Simulation summary

| Crystal | Space group | Case | observed | Functional | Remark | Result |
|---|---|---|---|---|---|---|
| TaNbCN | P3m1 | under uniaxial strain of +1.5% in the [0001] direction | - | LAK | - | density of states within about 0.2 eV of the Fermi level 0.519 states/eV per atom; mean Fermi velocity 4.045 10⁵ m/s |
| Ba2NbTiO6 | P4/mmm | - | - | DFT (PBE) | - | density of states within about 0.2 eV of the Fermi level 0.203 states/eV per atom |
| TiNb3Ru4 | P4/mmm | - | - | DFT (PBE) | - | density of states within about 0.2 eV of the Fermi level 1.134 states/eV per atom |
| PtNi3Al4 | R3 | lattice parameters set to PtNi3Ga4 values | - | DFT (PBE) | - | density of states within about 0.2 eV of the Fermi level 0.287 states/eV per atom |
| Heusler MoCo2Si | - | - | - | r2SCAN meta-GGA | - | density of states within about 0.2 eV of the Fermi level 0.292 states/eV per atom; mean Fermi velocity 3.311 10⁵ m/s; spin polarisation near the Fermi level 83.00 %; largest spin moment on one atom 1.460 μB |
| ordered BiTe0.25Se0.75 | R-3m | (0001) biaxial strain, ε = +1% | - | DFT (PBEsol) | - | density of states within about 0.2 eV of the Fermi level 0.531 states/eV per atom; energy relative to the unstrained cell 1.529 meV/atom; mean in-plane stress, positive in tension 0.855 GPa |
| MgBi | P-6m2 | (0001) biaxial strain, ε = +2% | - | r2SCAN meta-GGA | doubtful: it relaxed to a cell whose proportions differ from the given one's by over 8% | density of states within about 0.2 eV of the Fermi level 0.613 states/eV per atom; mean Fermi velocity 8.453 10⁵ m/s; energy relative to the unstrained cell -0.493 meV/atom; mean in-plane stress, positive in tension -0.285 GPa |
| PtGe4 | P4/nbm | - | - | DFT (PBEsol) | doubtful | density of states within about 0.2 eV of the Fermi level 0.395 states/eV per atom |
| face-centered cubic gold | - | - | shear modulus = 27.5 GPa, Young's modulus = 78 GPa (isotropic), C11 = 186 GPa (single crystal, 298 K, adiabatic), C12 = 157 GPa (fcc, single crystal, 298 K) | DFT-LDA | - | density of states within about 0.2 eV of the Fermi level 0.281 states/eV per atom; mean Fermi velocity 13.46 10⁵ m/s; shear modulus (Hill average) 24.78 GPa; Young's modulus (Hill average) 71.30 GPa; elastic constant C11 211.3 GPa; elastic constant C12 184.0 GPa |
| MgCuO2 | P-6m2 | (0001) biaxial strain, ε = +2% | - | DFT (PBEsol) | - | density of states within about 0.2 eV of the Fermi level 0.446 states/eV per atom; mean Fermi velocity 2.758 10⁵ m/s |
| Pt5SnPb | P4/mmm | - | - | r2SCAN meta-GGA | - | density of states within about 0.2 eV of the Fermi level 0.263 states/eV per atom |
| niobium (Nb) | Im-3m | - | - | r2SCAN meta-GGA | - | density of states within about 0.2 eV of the Fermi level 1.458 states/eV per atom; mean Fermi velocity 5.830 10⁵ m/s |
| In4N3As | Pmm2 | - | - | r2SCAN meta-GGA | - | density of states within about 0.2 eV of the Fermi level 0.083 states/eV per atom |
| Cr3Ir | Pm-3n | under uniaxial strain of -0.8% in the [110] direction | - | DFT (PBEsol) | - | density of states within about 0.2 eV of the Fermi level 1.475 states/eV per atom; energy relative to the unstrained cell 0.733 meV/atom; uniaxial stress, positive in tension -2.356 GPa |
| Ti2Si2S4TeSe3 | - | 2D slab | - | DFT (PBEsol) | - | density of states within about 0.2 eV of the Fermi level 0.266 states/eV per atom |
| La2CoTiO6 | Fm-3m | - | La2CoTiO6 (P21/c): ordered moment = 2.88 μB (for Co, 1.5 K, neutron powder diffraction) | r2SCAN meta-GGA | - | density of states within about 0.2 eV of the Fermi level 0.425 states/eV per atom; spin polarisation near the Fermi level -99.10 %; largest spin moment on one atom 2.647 μB |
| SbNbCl8 | C2/m | P = 1 GPa | - | PBE+D3(BJ) | - | density of states within about 0.2 eV of the Fermi level 0.299 states/eV per atom |
| VSnS2Se2 | - | 2D slab | - | DFT (PBE) | - | density of states within about 0.2 eV of the Fermi level 0.456 states/eV per atom; spin polarisation near the Fermi level 55.77 % |
| In3AsSb2 | P3m1 | - | - | DFT (PBE) | doubtful | density of states within about 0.2 eV of the Fermi level 0.036 states/eV per atom |
| CaHfNi2C2 | P-4m2 | - | - | DFT (PBE) | - | density of states within about 0.2 eV of the Fermi level 0.524 states/eV per atom |
| RhO2 | P42/mnm | - | - | DFT-LDA | - | density of states within about 0.2 eV of the Fermi level 0.590 states/eV per atom |
| TiV2 | Fd-3m | +1.5% uniaxial strain along [111] | - | optB88-vdW | - | density of states within about 0.2 eV of the Fermi level 2.497 states/eV per atom |
| WCrGe2Si2 | Amm2 | (001) biaxial strain, ε = +1% | - | DFT (PBE) | doubtful | density of states within about 0.2 eV of the Fermi level 0.172 states/eV per atom |
| TaMo3S8 | - | sheet, on the lattice of TaMo3Se8 | - | r²SCAN+rVV10 | - | density of states within about 0.2 eV of the Fermi level 0.206 states/eV per atom |